First-principles data

Calculations on monoclinic Y₅ScN₆ [C2/m, monoclinic] with HSE06 yield a κL along the highest-κL direction (BTE, HSE06, 300 K) of 8.34 W/m·K.

With HSE06, we obtain for orthorhombic CuInSeS [I2₁2₁2₁, orthorhombic] a κL along the highest-κL direction (BTE, HSE06, 300 K) of 5.77 W/m·K.

With HSE06, we obtain for orthorhombic indium orthovanadate (temperature: 300) a κL along the highest-κL direction (BTE, HSE06, 300 K) of 14.36 W/m·K, an average lattice thermal conductivity without isotope scattering at 300 K from the Boltzmann transport equation using HSE06 of 11.30 W/m·K, a proportion of heat-carrying phonon scattering due to 4-phonon interactions at 300 K (Peierls-Boltzmann equation, HSE06 hybrid functional) of 6.2 %, a Λ50 at 300 K (phonon BTE, HSE06) of 77.6 nm, a lattice thermal conductivity κa at 300 K (Boltzmann transport, HSE06 hybrid functional) of 14.36 W/m·K and a κL along b at 300 K (BTE, HSE06) of 8.92 W/m·K.

Calculations on monoclinic SrCeCu₂O₄ [P2/m, monoclinic] (temperature: 300, grain: 50) with HSE06 yield a κL along the highest-κL direction (BTE, HSE06, 300 K) of 17.88 W/m·K, an average lattice thermal conductivity without isotope scattering at 300 K from the Boltzmann transport equation using HSE06 of 12.28 W/m·K, a proportion of heat-carrying phonon scattering due to 4-phonon interactions at 300 K (Peierls-Boltzmann equation, HSE06 hybrid functional) of 7.5 %, a Λ50 at 300 K (phonon BTE, HSE06) of 101.9 nm, a lattice thermal conductivity κa at 300 K (Boltzmann transport, HSE06 hybrid functional) of 9.00 W/m·K and a κL along b at 300 K (BTE, HSE06) of 9.63 W/m·K.

Calculations on orthorhombic TlCuHfSe₃ [Cmcm, orthorhombic] (temperature: 300) with HSE06 yield a κL along the highest-κL direction (BTE, HSE06, 300 K) of 1.14 W/m·K, an average lattice thermal conductivity without isotope scattering at 300 K from the Boltzmann transport equation using HSE06 of 0.77 W/m·K, a proportion of heat-carrying phonon scattering due to 4-phonon interactions at 300 K (Peierls-Boltzmann equation, HSE06 hybrid functional) of 23.0 %, a Λ50 at 300 K (phonon BTE, HSE06) of 3.0 nm, a lattice thermal conductivity κa at 300 K (Boltzmann transport, HSE06 hybrid functional) of 1.14 W/m·K and a κL along b at 300 K (BTE, HSE06) of 0.28 W/m·K.

Calculations on rhombohedral Al₆Ge₅ [R-3c, rhombohedral] with HSE06 yield a κL along the highest-κL direction (BTE, HSE06, 300 K) of 7.03 W/m·K.

With HSE06, we obtain for O3-NaScO₂ (temperature: 300) a κL along the highest-κL direction (BTE, HSE06, 300 K) of 15.06 W/m·K, an average lattice thermal conductivity without isotope scattering at 300 K from the Boltzmann transport equation using HSE06 of 12.24 W/m·K, a proportion of heat-carrying phonon scattering due to 4-phonon interactions at 300 K (Peierls-Boltzmann equation, HSE06 hybrid functional) of 9.4 %, a Λ50 at 300 K (phonon BTE, HSE06) of 14.6 nm, a lattice thermal conductivity κa at 300 K (Boltzmann transport, HSE06 hybrid functional) of 15.06 W/m·K and a κL along b at 300 K (BTE, HSE06) of 15.06 W/m·K.

With HSE06, we obtain for ZnGa2GeN4 [Pmn21] (temperature: 300) a κL along the highest-κL direction (BTE, HSE06, 300 K) of 95.09 W/m·K, an average lattice thermal conductivity without isotope scattering at 300 K from the Boltzmann transport equation using HSE06 of 100.51 W/m·K, a proportion of heat-carrying phonon scattering due to 4-phonon interactions at 300 K (Peierls-Boltzmann equation, HSE06 hybrid functional) of 3.4 %, a Λ50 at 300 K (phonon BTE, HSE06) of 607.2 nm, a lattice thermal conductivity κa at 300 K (Boltzmann transport, HSE06 hybrid functional) of 90.41 W/m·K and a κL along b at 300 K (BTE, HSE06) of 90.86 W/m·K.

Calculations on orthorhombic Pt₂TiO₆ [Pbcn, orthorhombic] with HSE06 yield a κL along the highest-κL direction (BTE, HSE06, 300 K) of 28.38 W/m·K.

With HSE06, we obtain for hexagonal yttrium(III) nitride [P6₃/mmc, hexagonal] (temperature: 300) a κL along the highest-κL direction (BTE, HSE06, 300 K) of 69.33 W/m·K, an average lattice thermal conductivity without isotope scattering at 300 K from the Boltzmann transport equation using HSE06 of 45.66 W/m·K, a proportion of heat-carrying phonon scattering due to 4-phonon interactions at 300 K (Peierls-Boltzmann equation, HSE06 hybrid functional) of 4.2 %, a Λ50 at 300 K (phonon BTE, HSE06) of 134.6 nm, a lattice thermal conductivity κa at 300 K (Boltzmann transport, HSE06 hybrid functional) of 33.81 W/m·K and a κL along b at 300 K (BTE, HSE06) of 33.81 W/m·K.

With HSE06, we obtain for tetragonal Al₂GeTe [I-42d, tetragonal] (temperature: 300) a κL along the highest-κL direction (BTE, HSE06, 300 K) of 22.58 W/m·K, an average lattice thermal conductivity without isotope scattering at 300 K from the Boltzmann transport equation using HSE06 of 23.46 W/m·K, a proportion of heat-carrying phonon scattering due to 4-phonon interactions at 300 K (Peierls-Boltzmann equation, HSE06 hybrid functional) of 8.8 %, a Λ50 at 300 K (phonon BTE, HSE06) of 339.1 nm, a lattice thermal conductivity κa at 300 K (Boltzmann transport, HSE06 hybrid functional) of 22.58 W/m·K and a κL along b at 300 K (BTE, HSE06) of 22.58 W/m·K.

Calculations on CaYbSe2 [R-3m] (temperature: 300) with HSE06 yield a κL along the highest-κL direction (BTE, HSE06, 300 K) of 4.50 W/m·K, an average lattice thermal conductivity without isotope scattering at 300 K from the Boltzmann transport equation using HSE06 of 4.33 W/m·K, a proportion of heat-carrying phonon scattering due to 4-phonon interactions at 300 K (Peierls-Boltzmann equation, HSE06 hybrid functional) of 9.8 %, a Λ50 at 300 K (phonon BTE, HSE06) of 21.4 nm, a lattice thermal conductivity κa at 300 K (Boltzmann transport, HSE06 hybrid functional) of 4.50 W/m·K and a κL along b at 300 K (BTE, HSE06) of 4.50 W/m·K.

Calculations on orthorhombic YCuO₂ [Pnnm, orthorhombic] (temperature: 300) with HSE06 yield a κL along the highest-κL direction (BTE, HSE06, 300 K) of 6.41 W/m·K, an average lattice thermal conductivity without isotope scattering at 300 K from the Boltzmann transport equation using HSE06 of 5.79 W/m·K, a proportion of heat-carrying phonon scattering due to 4-phonon interactions at 300 K (Peierls-Boltzmann equation, HSE06 hybrid functional) of 10.7 %, a Λ50 at 300 K (phonon BTE, HSE06) of 7.6 nm, a lattice thermal conductivity κa at 300 K (Boltzmann transport, HSE06 hybrid functional) of 4.92 W/m·K and a κL along b at 300 K (BTE, HSE06) of 5.93 W/m·K.

With HSE06, we obtain for AuGaO2 [P63/mmc] (temperature: 300) a κL along the highest-κL direction (BTE, HSE06, 300 K) of 31.43 W/m·K, an average lattice thermal conductivity without isotope scattering at 300 K from the Boltzmann transport equation using HSE06 of 23.78 W/m·K, a proportion of heat-carrying phonon scattering due to 4-phonon interactions at 300 K (Peierls-Boltzmann equation, HSE06 hybrid functional) of 11.9 %, a Λ50 at 300 K (phonon BTE, HSE06) of 72.5 nm, a lattice thermal conductivity κa at 300 K (Boltzmann transport, HSE06 hybrid functional) of 19.79 W/m·K and a κL along b at 300 K (BTE, HSE06) of 19.79 W/m·K.

With HSE06, we obtain for CaZr(AsO4)2 [I-4m2] a κL along the highest-κL direction (BTE, HSE06, 300 K) of 10.79 W/m·K.

With HSE06, we obtain for orthorhombic magnesium germanium nitride [Pna2₁, orthorhombic] (temperature: 300) a κL along the highest-κL direction (BTE, HSE06, 300 K) of 71.05 W/m·K, an average lattice thermal conductivity without isotope scattering at 300 K from the Boltzmann transport equation using HSE06 of 74.43 W/m·K, a proportion of heat-carrying phonon scattering due to 4-phonon interactions at 300 K (Peierls-Boltzmann equation, HSE06 hybrid functional) of 1.9 %, a Λ50 at 300 K (phonon BTE, HSE06) of 289.3 nm, a lattice thermal conductivity κa at 300 K (Boltzmann transport, HSE06 hybrid functional) of 65.08 W/m·K and a κL along b at 300 K (BTE, HSE06) of 66.29 W/m·K.

Calculations on monoclinic Zn₂HfTiN₄ [Pc, monoclinic] (temperature: 300) with HSE06 yield a κL along the highest-κL direction (BTE, HSE06, 300 K) of 20.61 W/m·K, an average lattice thermal conductivity without isotope scattering at 300 K from the Boltzmann transport equation using HSE06 of 20.27 W/m·K, a proportion of heat-carrying phonon scattering due to 4-phonon interactions at 300 K (Peierls-Boltzmann equation, HSE06 hybrid functional) of 4.2 %, a Λ50 at 300 K (phonon BTE, HSE06) of 191.8 nm, a lattice thermal conductivity κa at 300 K (Boltzmann transport, HSE06 hybrid functional) of 20.36 W/m·K and a κL along b at 300 K (BTE, HSE06) of 19.81 W/m·K.

With HSE06, we obtain for tetragonal Ba₃LaLu₂ScO₉ [I4mm, tetragonal] a κL along the highest-κL direction (BTE, HSE06, 300 K) of 2.48 W/m·K.

Calculations on orthorhombic germanium(IV) oxide [Pmn2₁, orthorhombic] (temperature: 300) with HSE06 yield a κL along the highest-κL direction (BTE, HSE06, 300 K) of 43.42 W/m·K, an average lattice thermal conductivity without isotope scattering at 300 K from the Boltzmann transport equation using HSE06 of 27.52 W/m·K, a proportion of heat-carrying phonon scattering due to 4-phonon interactions at 300 K (Peierls-Boltzmann equation, HSE06 hybrid functional) of 2.4 %, a Λ50 at 300 K (phonon BTE, HSE06) of 77.9 nm, a lattice thermal conductivity κa at 300 K (Boltzmann transport, HSE06 hybrid functional) of 43.42 W/m·K and a κL along b at 300 K (BTE, HSE06) of 14.13 W/m·K. Experiment gives GeO2 (P42/mnm) a thermal conductivity of 52.9 W/(m K) (film, 1100 nm, along c, 300 K, time-domain thermoreflectance).

Calculations on Ag2TiO3 [P63cm] (temperature: 300) with HSE06 yield a κL along the highest-κL direction (BTE, HSE06, 300 K) of 2.24 W/m·K, an average lattice thermal conductivity without isotope scattering at 300 K from the Boltzmann transport equation using HSE06 of 2.06 W/m·K, a proportion of heat-carrying phonon scattering due to 4-phonon interactions at 300 K (Peierls-Boltzmann equation, HSE06 hybrid functional) of 14.4 %, a Λ50 at 300 K (phonon BTE, HSE06) of 3.5 nm, a lattice thermal conductivity κa at 300 K (Boltzmann transport, HSE06 hybrid functional) of 1.95 W/m·K and a κL along b at 300 K (BTE, HSE06) of 1.95 W/m·K.

Calculations on cubic magnesium cobalt sulfide [Fd-3m, cubic] (temperature: 300) with HSE06 yield a κL along the highest-κL direction (BTE, HSE06, 300 K) of 25.93 W/m·K, an average lattice thermal conductivity without isotope scattering at 300 K from the Boltzmann transport equation using HSE06 of 26.40 W/m·K, a proportion of heat-carrying phonon scattering due to 4-phonon interactions at 300 K (Peierls-Boltzmann equation, HSE06 hybrid functional) of 3.0 %, a Λ50 at 300 K (phonon BTE, HSE06) of 133.0 nm, a lattice thermal conductivity κa at 300 K (Boltzmann transport, HSE06 hybrid functional) of 25.93 W/m·K and a κL along b at 300 K (BTE, HSE06) of 25.93 W/m·K.

With HSE06, we obtain for B6As [R-3m] a κL along the highest-κL direction (BTE, HSE06, 300 K) of 163.52 W/m·K.

Calculations on CaTiO2 [P63/mmc] (temperature: 300) with HSE06 yield a κL along the highest-κL direction (BTE, HSE06, 300 K) of 25.37 W/m·K, an average lattice thermal conductivity without isotope scattering at 300 K from the Boltzmann transport equation using HSE06 of 26.03 W/m·K, a proportion of heat-carrying phonon scattering due to 4-phonon interactions at 300 K (Peierls-Boltzmann equation, HSE06 hybrid functional) of 2.9 %, a Λ50 at 300 K (phonon BTE, HSE06) of 31.0 nm, a lattice thermal conductivity κa at 300 K (Boltzmann transport, HSE06 hybrid functional) of 24.48 W/m·K and a κL along b at 300 K (BTE, HSE06) of 24.48 W/m·K.

Calculations on La2ZnO4 [Pnma] with HSE06 yield a κL along the highest-κL direction (BTE, HSE06, 300 K) of 4.33 W/m·K.